DFT results

formula & symmetry & case & experiment & theory & result \\
\hline
MgCuGe & P4/nmm & - & - & r²SCAN & minimum plasma frequency over polarization directions 4.82 eV; solar absorptivity of a planar surface 40 %; plasmonic figure of merit −ε′/ε″ at 532 nm 0.00; optical reflectivity at a wavelength of 532 nm 23 %; luminous transmittance in daylight (10 nm film) 55 %; variation of reflectance R with polarisation at 532 nm 19 points \\
Sr₅Mg₆Hg₄P₁₀ & C2/m & - & - & r²SCAN & averaged effective mass of the heavier carrier type (electron or hole) 0.39 m₀ \\
bixbyite yttria & - & - & longitudinal speed of sound = 6.66 km/s (cubic, polycrystal, 298 K, resonance), transverse speed of sound = 3.67 km/s (polycrystal, 99.99% dense, ultrasonic pulse-echo), Debye temperature = 465 K (cubic, single crystal) & r2SCAN, from the elastic constants & longitudinal elastic wave velocity of the polycrystalline aggregate 6.87 km s⁻¹; polycrystalline shear wave velocity v_s 3.63 km s⁻¹; Θ_D (elastic) 490 K \\
disodium tungstate & C2/c & gap: HSE06, wavelength: 278, thickness: 500 & Na2WO4 (Fd-3m): refractive index = 1.679 (powder, at 589 nm, grain immersion) & r2SCAN+rVV10 with independent particles and HSE06's gap, at long wavelengths & long-wavelength refractive index (IPA) 1.90; Δn(ω→0) in the IPA 0.086 \\